Computed values

When unstrained TiO2 (P42/mnm) is measured, the volume is 10.40 Å³/atom (diffraction). With PET-OMat-S (machine-learned potential), we obtain for rutile (titanium(IV) oxide) ((100)-plane biaxial strain: +0.75%) a V/N of 11 A^3/atom.

Calculations on NbTa2CN2 [P-6m2] with PBEsol yield a V/N of 11 A^3/atom.

Measurements on Rh (Fm-3m) find a volume of 13.75 Å³/atom (diffraction). With PBE, we obtain for Rh [Fm-3m] a V/N of 14 A^3/atom.

Calculations on NaZn2Ge2 [I4/mmm] with PBE+D3(BJ) yield a V/N of 19 A^3/atom.

With LDA, we obtain for PbNi3S4 [Pmmm] a V/N of 18 A^3/atom.

With PBE, we obtain for tungsten triselenide [P6/mmm] a V/N of 33 A^3/atom.

With GFN1-xTB (tight binding), we obtain for GeSi5C6 [P31m] a V/N of 11 A^3/atom.

Calculations on IrCoSi2 [P2_1] (+1.2% uniaxial deformation along [001]) with PBEsol yield a V/N of 12 A^3/atom.

Calculations on Pd2GeSi [P2_1/m] with MACE-MPA-0 (machine-learned potential) yield a V/N of 16 A^3/atom.

With PBE, we obtain for HoFe6Sn4Ge2 [P6/mmm] a V/N of 16 A^3/atom.

With SevenNet-0 (machine-learned potential), we obtain for VTaC2 [R-3m] a V/N of 10 A^3/atom.

With rev-vdW-DF2, we obtain for FeCoSi4 [R-3m] a V/N of 13 A^3/atom.

Calculations on Mo4S5Se3 [P3m1] with r2SCAN+D3(BJ) yield a V/N of 19 A^3/atom.

Calculations on TiMoSe4 [P-6m2] with GFN1-xTB (tight binding) (remark: doubtful: it relaxed to a cell whose proportions differ from the given one's by over 8%) yield a V/N of 20 A^3/atom.

With LDA, we obtain for CdPbSSe [R3m] a V/N of 30 A^3/atom.

Calculations on PdNiGeSi [Pmn2_1] ((001)-plane biaxial strain: +1.5%) with PBE yield a V/N of 15 A^3/atom.

In experiments on Ag (Fm-3m), the volume is 17.06 Å³/atom (diffraction). With PBEsol, we obtain for 3C-metallic silver a V/N of 17 A^3/atom.

With PET-MAD-S 1.6 (machine-learned potential), we obtain for InAlN2 [P3m1] a V/N of 13 A^3/atom.

Calculations on BaNi9Si4 [I4/mcm] with PBE yield a V/N of 13 A^3/atom.

With optB88-vdW, we obtain for B2 cobalt monoaluminide [Pm-3m] a V/N of 12 A^3/atom.

Calculations on RbFeV2O7 [P2/c] with PBE+U yield a V/N of 13 A^3/atom.

With PBE, we obtain for Sn3Si2C3 [Amm2] (6 GPa) a V/N of 17 A^3/atom.

Calculations on YbMn2SbBi [P3m1] (+1.6% uniaxial deformation along [0001]) with PBEsol yield a V/N of 25 A^3/atom.

With PBEsol, we obtain for SnSi2 [Fm-3m] a V/N of 23 A^3/atom.